Calculated properties

## tetragonal Hf1 O4 Zr1 (P4/mmm), external pressure of 5 GPa
MACE-MPA-0 (machine-learned potential) results
frequency of the lowest Γ-point optical mode (negative values denote imaginary frequencies): -182.2 cm^-1

## orthorhombic Cr1 O4 Ta1 (Pmn2$_1$), alternating spin-up and spin-down (001) planes
r2SCANh results
theoretical E$_g$^dir: 2.069 eV
highest spin moment of any atom: 2.287 μ_B
measured: Cr1 O4 Ta1 (alloy, P42/mnm): band gap = 2.82 eV (UV-vis diffuse reflectance)

## hexagonal Ag1 La1 Li1 (P-6m2)
LDA results
remark: doubtful: it includes the strain energy of another functional's geometry
E$_f$: -0.09 eV atom⁻¹

## trigonal S1 Se2 Sn3 (P-3m1), external pressure of 3 GPa
MACE-MPA-0 (machine-learned potential) results
remark: without LO-TO splitting
ω$_{max}$(Γ): 208 cm^-1

## Pb4Se3Te (C2/m), +1.5% biaxial strain in the (100) plane
PBEsol results
length of lattice vector a: 14.29 Å
b-axis lattice constant: 4.441 Å
c lattice constant: 7.683 Å
volumetric mass density: 8.259 g/cm³
avg. NN distance r$_{NN}$: 3.086 Å
shortest Se–neighbor distance in the first coordination shell: 3.068 Å

## AlN (Fm-3m)
PBE+rVV10L results
volume per atom: 8.4 A^3/atom
measured: AlN (P63mc): volume = 10.43 Å³/atom (diffraction)

## cubic Br6 Cs3 Y1 (Fm-3m), external pressure of 1.5 GPa
PET-OMAD-S+D3(BJ) (machine-learned potential) results
volume per atom: 39.6 A^3/atom

## monoclinic Pb1 S1 Se1 Sn1 (Pm)
LDA results
volume per atom: 24.8 A^3/atom

## orthorhombic Ba2 I2 Se1 (Ibam)
PBE results
E$_f$: -1.90 eV atom⁻¹

## 2H delafossite CuAlO$_2$, biaxial ε$_∥$ = -2%, (0001) plane
rigid-ion Morse (force field) results
total energy per atom referenced to zero strain: 10.08 meV/atom
average in-plane stress (tensile positive): -8.552 GPa

## tetragonal In1 Na1 O8 W2 (I-4)
PET-MAD-S 1.6 (machine-learned potential) results
B$_0$: 98 GPa

## Zn4SSe3 (Pmm2), at 2 GPa
rev-vdW-DF2 results
volume per atom: 19.6 A^3/atom

## rhombohedral In1 N2 Sc1 (R-3m), biaxial ε$_∥$ = -1.6%, (0001) plane
PET-OMat-S+D3(BJ) (machine-learned potential) results
total energy per atom referenced to zero strain: 8.079 meV/atom
average in-plane stress (tensile positive): -6.968 GPa

## hexagonal I1 Ni2 P1 (P-6m2)
vdW-DF-cx results
DOS within ~0.2 eV of E$_F$: 0.815 states/eV per atom
average Fermi velocity: 3.417 10⁵ m/s
G$_H$: 15.90 GPa
E$_{VRH}$: 45.26 GPa
elastic constant C$_{11}$: 132.9 GPa
elastic constant C$_{12}$: 98.54 GPa

## ZrSnSe2Te2 (P2/m)
PBE+D3(BJ) results
volumetric mass density: 6.064 g/cm³
avg. NN distance r$_{NN}$: 2.787 Å
b-axis lattice constant: 3.815 Å
c lattice constant: 7.014 Å
mean bond length between the Sn site and its 6 nearest neighbours: 2.888 Å

## monoclinic Al4 In2 N1 P5 (Cm)
AM05 results
remark: doubtful: it includes the strain energy of another functional's geometry
E$_f$: -0.36 eV atom⁻¹

## tetragonal Mg3 O4 Zn1 (P4/mmm)
PET-OMat-S (machine-learned potential) results
volume per atom: 9.8 A^3/atom

## NbCoSn half-Heusler, (001)-plane biaxial strain: +1.5%, cell clamped out of plane
PBEsol results
remark: doubtful
direction-averaged optical dielectric constant: 24.53
direction-averaged n(0): 4.953

## trigonal Pb6 S2 Se1 Te3 (P31m)
PBEsol results
m$_h$* (harmonic average over directions): 0.435 mₑ

## cubic Pt1 Si1 (Pm-3m)
PBE results
remark: doubtful: it includes the strain energy of another functional's geometry
E$_f$: -0.20 eV atom⁻¹
measured: Pt1 Si1 (Pnma): formation enthalpy = -120 kJ/mol (298.15 K)

## rhombohedral S3 Sb2 (R-3m)
PET-OMat-S+D3(BJ) (machine-learned potential) results
remark: without LO-TO splitting
ω$_{max}$(Γ): 284 cm^-1

## hexagonal C2 Si1 W1 (P6$_3$mc)
PBE results
volumetric mass density: 8.308 g/cm³
avg. NN distance r$_{NN}$: 1.940 Å
length of lattice vector a: 3.108 Å
c lattice constant: 11.27 Å
mean bond length between the W site and its 4 nearest neighbours: 2.064 Å

## tetragonal Ca2 O6 Ti1 Zr1 (P4/mmm), with the lattice vectors of Pb$_2$ZrTiO$_6$
r2SCAN+rVV10 results
B$_0$: 151 GPa

## cubic TiAl$_3$
EAM (force field) results
volume per atom: 17.0 A^3/atom